rhombohedral CaSnO3 [#160]
functional: DFT (r2SCAN)
energy relative to the Pm-3m structure: -12.38 meV/atom

rhombohedral NaNbO3 [#160]
functional: SevenNet-0 (machine-learned potential)
energy relative to the Pm-3m structure: -10.69 meV/atom

orthorhombic LaAlO3 [#74]
functional: DFT-PBEsol
energy relative to the Pm-3m structure: -5.43 meV/atom

rhombohedral BaTiO3 [#160]
functional: DFT (r2SCAN)
energy relative to the Pm-3m structure: -5.59 meV/atom

α-AlF3 [#167]
functional: DFT (r2SCAN)
energy relative to the Pm-3m structure: -7.66 meV/atom

rock-salt RbF [#225]
functional: SevenNet-0 (machine-learned potential)
energy relative to the Pm-3m structure: -100.2 meV/atom

rhombohedral KNbO3 [#160]
functional: DFT-PBE
energy relative to the Pm-3m structure: -10.75 meV/atom

tetragonal PbHfO3 [#99]
functional: hybrid DFT (HSE06)
remark: doubtful: it includes the strain energy of another functional's geometry
energy relative to the Pm-3m structure: -32.92 meV/atom

tetragonal SrTiO3 [#99]
functional: hybrid DFT (HSE06)
remark: doubtful: it includes the strain energy of another functional's geometry
energy relative to the Pm-3m structure: -1.89 meV/atom

hcp Sn [#194]
functional: PET-OMAD-S (machine-learned potential)
remark: doubtful: it includes the strain energy of another functional's geometry
energy relative to the Pm-3m structure: -11.67 meV/atom

InWO3 [Pm-3m], started as R-3c
functional: LAK
remark: doubtful: it includes the strain energy of another functional's geometry
energy relative to the Pm-3m structure: -0.33 meV/atom

SrNbO3 [Cmcm]
functional: MACE-MPA-0 (machine-learned potential)
energy relative to the Pm-3m structure: 119.7 meV/atom

hexagonal YAlO3 [P63/mmc]
functional: DFT-PBEsol
remark: doubtful
energy relative to the Pm-3m structure: -26.53 meV/atom

cubic BaZrO3, starting from the P4mm structure
functional: DFT (LDA)
energy relative to the Pm-3m structure: 0.00 meV/atom
Poisson's ratio (Hill average): 0.252
longitudinal speed of sound in a polycrystal: 6.994 km/s
transverse speed of sound in a polycrystal: 4.025 km/s
elastic Debye temperature: 547.9 K
measured: Poisson's ratio = 0.31, Debye temperature = 544 K (from elastic constants, ultrasonic pulse echo)

tetragonal PbTiO3 [P4mm]
functional: SevenNet-l3i5 (machine-learned potential)
remark: doubtful: it relaxed to a cell whose proportions differ from the given one's by over 8%
energy relative to the Pm-3m structure: -42.33 meV/atom

cubic ReO3 [#221], initial structure: Im-3
functional: MACE-MPA-0 (machine-learned potential)
energy relative to the Pm-3m structure: 0.00 meV/atom